DFT results

| formula | space group | case | theory | remark | result | experiment |
|---|---|---|---|---|---|---|
| cubic In2Au | Fm-3m | (311) surface, thickness t = 7.9 Å | PET-OMat-S (machine-learned potential) | - | surface energy 0.61 J/m² | - |
| Bi2Sb2Se3Te3 | C2/m | neutral Te-on-Bi antisite, 30-atom cell, from the pure elements | HSE06+D3(BJ) | doubtful: it includes the strain energy of another functional's geometry | defect formation energy 1.80 eV | - |
| tetragonal NiMnN2 | I-42d | (110) surface, thickness t = 4.5 Å | r2SCAN+rVV10 | - | surface energy 1.79 J/m² | - |
| TiCoGe | - | (10-10) film, about 10 Å thick (on the ordered crystal's own axes) | PBEsol | - | work function φ 4.80 eV | - |
| TiPt7 | C2/m | Sc substituting for Ti, 1 in 4 | r2SCAN | - | near-Fermi-level density of states (DOS, window half-width ≈ 0.4 eV) 0.785 states/eV per atom | - |
| spinel Cr2CuSe4 | - | - | HSE06 | - | net magnetization 0.81 Bohr magnetons per atom | saturation moment per atom = 0.7186 μB (4.2 K, magnetometry) |
| monoclinic V2NiSe4 | C2/m | - | HISS | - | near-Fermi-level density of states (DOS, window half-width ≈ 0.2 eV) 0.239 states/eV per atom | - |
| tetragonal Al3AgZr12 | P4/mmm | - | HSE06 | - | near-Fermi-level density of states (DOS, window half-width ≈ 0.4 eV) 0.739 states/eV per atom | - |